Q: What does r2SCAN+D3(BJ) give for C10H6Cl2N2O4 (P-1, No. 2)?
A: The volume per atom is 11.5 Å3/atom.
Measurements on it find a volume of 12.31 Å³/atom (275 K, diffraction).

Task: estimate the DFT-PBEsol result for Ag3PO4 (P-43n) (+1.6% uniaxial strain along [001], other dimensions held).
Answer: median photon energy of the optical transitions 6.378 eV, energy relative to the unstrained structure 0.921 meV/atom and σ (uniaxial, tension positive) 1.783 GPa